Computed values

With DFT (r2SCAN), we obtain for rhombohedral Fe-Co compound FeCo3 in R-3m a density of states within about 0.2 eV of the Fermi energy of 0.706 states/eV per atom, an avg. Fermi velocity v_F of 4.163 10⁵ m/s, a spin polarization around the Fermi energy of -64.31 % and a largest local magnetic moment (spin contribution) of 2.832 μ_B.

With hybrid DFT (HSE06), we obtain for monoclinic calcium zinc phosphide CaZnP in C2/m (+3% uniaxial strain along [010]) (remark: without LO-TO splitting) a top zone-centre optical mode of 283 cm⁻¹.

Calculations on tetragonal yttrium lutetium indium oxide Y2LuInO in P4/mmm with SevenNet-l3i5 (machine-learned potential) yield a single-crystal elastic constant C44 of 44.58 GPa, a Poisson's ratio (Voigt–Reuss–Hill average) of 0.335, a polycrystalline P-wave velocity of 4.542 km/s, a speed of sound (shear waves, polycrystal) of 2.261 km/s and a Debye characteristic temperature from elastic data of 271.4 K.

Calculations on LaAg3Si2 in Cmmm (on the lattice of LaAg3Al2) with DFT-PBEsol yield a density of states within about 0.2 eV of the Fermi energy of 0.377 states/eV per atom, an isotropically averaged Drude plasma energy of 5.228 eV and a ρ × λ (directional average) of 14.09 10⁻¹⁶ Ω m².

Calculations on orthorhombic Pd-Hg compound Pd5Hg in Cmmm (on the lattice of Pd5Zn) with PET-OMat-S (machine-learned potential) (remark: without LO-TO splitting) yield a top zone-centre optical mode of 222 cm⁻¹.

Calculations on 1T-vanadium ditelluride (-3% biaxial strain in the (0001) plane) with rVV10 yield a magnetization M of 0.32 μB per atom.

Calculations on trigonal magnesium strontium oxide Mg2SrO3 in P-3m1 with HSE12 yield a calculated band gap of 5.26 eV.

With SevenNet-l3i5 (machine-learned potential), we obtain for tetragonal Ta-Nb-Ag compound Ta3Nb2Ag in P4/mmm (remark: doubtful: it relaxed to a cell whose proportions differ from the given one's by over 8%) an arithmetic mean of the Voigt and Reuss shear moduli of 31.68 GPa, a Young's modulus (Voigt–Reuss–Hill average) of 89.87 GPa, a single-crystal elastic constant C11 of 222.1 GPa, a single-crystal elastic constant C12 of 166.3 GPa, a single-crystal elastic constant C13 of 171.7 GPa and a single-crystal elastic constant C33 of 194.8 GPa.

Calculations on K2CdBr2Cl2 in C2/m with LAK (remark: doubtful: it includes the strain energy of another functional's geometry) yield a ΔE_f of -1.86 eV atom⁻¹.

With PET-OMAD-S (machine-learned potential), we obtain for SnTiO3 in P21/m (remark: without LO-TO splitting) a top zone-centre optical mode of 757 cm⁻¹. As measured, SnTiO3 (R-3) has a highest zone-centre phonon of 706 cm⁻¹ (powder, 300 K, Raman).

With HISS, we obtain for GaAl4N5 in I-4 a m_h* (harmonic average over directions) of 0.656 m_e, an arithmetic mean of the Voigt and Reuss shear moduli of 135.6 GPa, a Young's modulus (Voigt–Reuss–Hill average) of 338.0 GPa, a single-crystal elastic constant C11 of 367.5 GPa, a single-crystal elastic constant C12 of 126.6 GPa and a single-crystal elastic constant C13 of 171.5 GPa.

Calculations on InAl4SbAs4 in R3m (-0.5% biaxial strain in the (11-20) plane) with DFT (r2SCAN) yield an atomic volume of 25.0 Å3/atom.

Calculations on orthorhombic Sc-Hf-Zr compound Sc9Hf2Zr in Immm (-1.5% uniaxial strain along [010]) with SevenNet-0 (machine-learned potential) yield an energy relative to the unstrained structure of 0.809 meV/atom and an axial stress under uniaxial loading (tensile positive) of -0.707 GPa.

With PET-OMAD-S (machine-learned potential), we obtain for rhombohedral aluminum gallium arsenide Al2GaAs3 in R3 a single-crystal elastic constant C44 of 29.35 GPa, a Poisson's ratio (Voigt–Reuss–Hill average) of 0.281, an estimated Vickers hardness (empirical correlation) of 5.332 GPa, a polycrystalline P-wave velocity of 5.243 km/s, a speed of sound (shear waves, polycrystal) of 2.893 km/s and a Debye characteristic temperature from elastic data of 338.2 K.

Calculations on trigonal BaSrSeSO8 in P3m1 (-1% biaxial strain in the (10-10) plane) with hybrid DFT (HSE06) yield a calculated band gap of 6.24 eV.

Calculations on monoclinic yttrium scandium oxide YScO4 in Cm with M06-SX yield a calculated band gap of 5.88 eV.